First-principles data

Cu3FrNa2P2 [R-3m, no. 166] by DFT (r2SCAN) => calculated widest gap near the Fermi level 0.562 eV, calculated gap between filled and empty levels 0.562 eV
LiLuTe2 [P-3m1, no. 164], Vac_Te^× center, supercell size: 36 atoms by PBEsol+D3(BJ) (remark: doubtful: the moment doesn't fit the electron count, so bands are partly filled on this k-mesh) => calculated widest gap near the Fermi level 0.711 eV, calculated gap between filled and empty levels 0.000 eV
I6In2KY [R3, no. 146] by AM05 => calculated widest gap near the Fermi level 2.598 eV, calculated gap between filled and empty levels 2.598 eV
Bi2GeTe4 [R-3m, no. 166], K_Bi center, on 1 of 8 sublattice sites by hybrid DFT (HSE06) => calculated widest gap near the Fermi level 1.001 eV, calculated gap between filled and empty levels 0.000 eV; vs observed: undoped Bi2GeTe4 (R-3m): band gap = 0.2 eV
AgPS [Pnma, no. 62], Se_S center, on 1 of 8 sublattice sites by evGW@r²SCAN => calculated widest gap near the Fermi level 0.747 eV, calculated gap between filled and empty levels 0.747 eV
Mo3S6Te2W [Pm, no. 6] by evGW0@r²SCAN => calculated widest gap near the Fermi level 1.262 eV, calculated gap between filled and empty levels 1.262 eV
Ba2O9V3 [P2_1, no. 4] by r²SCAN+rVV10 => calculated widest gap near the Fermi level 1.333 eV, calculated gap between filled and empty levels 0.827 eV
Cd3S2Se [Fdd2, no. 43], Te_Se center, on 1 of 4 sublattice sites by hybrid DFT (HSE06) => calculated widest gap near the Fermi level 1.718 eV, calculated gap between filled and empty levels 1.718 eV
BaCu2O2 [I41/amd], B substituting for Cu, 1 in 12 by MS0 => calculated widest gap near the Fermi level 1.121 eV, calculated gap between filled and empty levels 1.121 eV
KRb3S2 [P-4m2, no. 115], Bi_S center, on 1 of 8 sublattice sites by PBEsol+D3 => calculated widest gap near the Fermi level 1.022 eV, calculated gap between filled and empty levels 0.000 eV
HSSc [P-6m2, no. 187], Cd_Sc center, on 1 of 8 sublattice sites by DD-RSH-CAM => calculated widest gap near the Fermi level 1.548 eV, calculated gap between filled and empty levels 0.000 eV
In2N7Sc2Y3 [Imm2, no. 44], Vac_Y^× center (site 3 of 3), supercell size: 28 atoms by hybrid DFT (HSE06) => calculated widest gap near the Fermi level 1.438 eV, calculated gap between filled and empty levels 0.000 eV, net spin moment of the cell 1 μB, largest spin moment on one atom 0.429 μB
Se2Si [P2_1/c, no. 14], Pd_Si center (site 2 of 2), on 1 of 8 sublattice sites by sX-LDA (remark: doubtful: the moment doesn't fit the electron count, so bands are partly filled on this k-mesh) => calculated widest gap near the Fermi level 0.238 eV, calculated gap between filled and empty levels 0.000 eV, net spin moment of the cell 0.995 μB, largest spin moment on one atom 0.307 μB; vs observed: undoped Se2Si (phase not stated): band gap = 2.4 eV
KSe3Tl [Cmc2_1, no. 36] by DFT (PBEsol) => calculated widest gap near the Fermi level 0.211 eV, calculated gap between filled and empty levels 0.211 eV
Na3AlAs2 [Ibam], neutral As vacancy, 48-atom cell by hybrid DFT (HSE06) => calculated widest gap near the Fermi level 0.630 eV, calculated gap between filled and empty levels 0.527 eV, net spin moment of the cell 1 μB, largest spin moment on one atom 0.060 μB
MnSe4TiV [P1, no. 1] by sX-LDA => calculated widest gap near the Fermi level 0.844 eV, calculated gap between filled and empty levels 0.844 eV, largest spin moment on one atom 4.664 μB
Ge7S2Se2Te3 [Cm, no. 8], Vac_Se^× center (site 1 of 2), supercell size: 56 atoms by DD-PBE0 => calculated widest gap near the Fermi level 0.511 eV, calculated gap between filled and empty levels 0.511 eV
As2Ga3InP2 [P-4m2, no. 115], Ge_P center, on 1 of 8 sublattice sites by AM05 => calculated widest gap near the Fermi level 0.456 eV, calculated gap between filled and empty levels 0.000 eV
LaO4Ta [Cmc2_1, no. 36] by hybrid DFT (HSE06) => calculated widest gap near the Fermi level 4.929 eV, calculated gap between filled and empty levels 4.929 eV
TlHSnF6 [P1] by hybrid DFT (HSE06) => calculated widest gap near the Fermi level 5.261 eV, calculated gap between filled and empty levels 5.261 eV
GdO4Ta [P2/c, no. 13], C_O center (3-fold site), 6.25% C-doped by PBE0-1/3 (remark: doubtful) => calculated widest gap near the Fermi level 3.961 eV
Cs4CuO2RbSe [P4/mmm, no. 123], N_O center, on 1 of 8 sublattice sites by hybrid DFT (HSE06) (remark: doubtful) => calculated widest gap near the Fermi level 1.273 eV, calculated gap between filled and empty levels 1.273 eV
Cd3MgSeTe3 [R3m, no. 160] by LAK => calculated widest gap near the Fermi level 1.489 eV, calculated gap between filled and empty levels 1.489 eV
Ba2Bi2Mg [Cmc2_1, no. 36], As_Bi center (8-fold site), on 1 of 12 sublattice sites by hybrid DFT (HSE06) => calculated widest gap near the Fermi level 1.010 eV, calculated gap between filled and empty levels 1.010 eV